[PW91] 3C-SiC (F-43m), uniaxially strained by +1% along [110]: m_h* (harmonic average over directions) = 0.489 m_0, E_strained − E_unstrained = 1.382 meV/atom, axial stress under uniaxial loading (tensile positive) = 4.392 GPa [experiment: unstrained SiC (3C, F-43m): hole mass = 0.45 m_e]
[MACE-MPA-0 (machine-learned potential)] tetragonal TaMn4Al8 (I4/mmm): G_VRH = 74.68 GPa, polycrystalline Young's modulus (Hill) = 182.6 GPa, C11 = 255.5 GPa, C12 = 42.44 GPa, C13 = 51.55 GPa, C33 = 191.7 GPa
[PET-OMat-S (machine-learned potential)] monoclinic Ge4SSeTe2 (C2/m): E_form = -0.12 eV/atom
[LDA] orthorhombic In2Ga2P3Sb (Amm2), +3% shear, axes [001] and [010]: E_strained − E_unstrained = 3.050 meV/atom, shear component of the stress tensor = 1.346 GPa
[GGA-PBEsol] beta-Si3N4, relaxed from P63: minimum optical phonon frequency ω_min at the Γ point (imaginary modes negative) = 174.3 cm⁻¹, direction-averaged optical dielectric constant = 4.307 [experiment: electronic permittivity = 4]
[HSE06@PBE] trigonal Na3LiS4 (P-3m1), +1.2% biaxial strain parallel to (0001): calculated E_g = 2.44 eV
[AM05] Cd2ZnS3 (I-4m2), +3% biaxial strain in the (001) plane: E_strained − E_unstrained = 7.652 meV/atom, mean in-plane stress (negative in compression) = 1.688 GPa
[LDA] orthorhombic Ge2Si (Imm2), 4 GPa (remark: doubtful): effective mass of electrons = 0.25 m_0
[RPBE] Nb2O5 (Pbam): calculated E_g = 2.64 eV [experiment: Nb2O5 (phase not stated): band gap = 3.4 eV (n-type)]
[GGA-PBE] hexagonal ScTlS2 (P6_3/mmc): mean atomic volume = 23.5 A^3/atom
[GGA-PBE] TiNb2CN2 (Imm2), +0.75% uniaxial strain along [001]: calculated E_g = 0.00 eV
[LDA] zinc-blende HgSe (F-43m), +1.5% biaxial strain in the (001) plane, other dimensions held: E_strained − E_unstrained = 4.407 meV/atom, mean in-plane stress (negative in compression) = 1.661 GPa